Crystal, Space group, Case, Method, Volume [Å³ per atom], experiment
Pt2NiAl4, R-3m, -, DFT (PBEsol), 14.7, -
In2Ga2PSb3, R-3m, -, hybrid DFT (HSE06), 23.9, -
Y2FeC, Immm, -1% biaxial strain in the (001) plane, DFT (PBEsol), 19.9, -
wurtzite mercury sulfide, -, -, DFT (r2SCAN), 26.2, HgS (F-43m): volume = 25.05 Å³/atom (diffraction)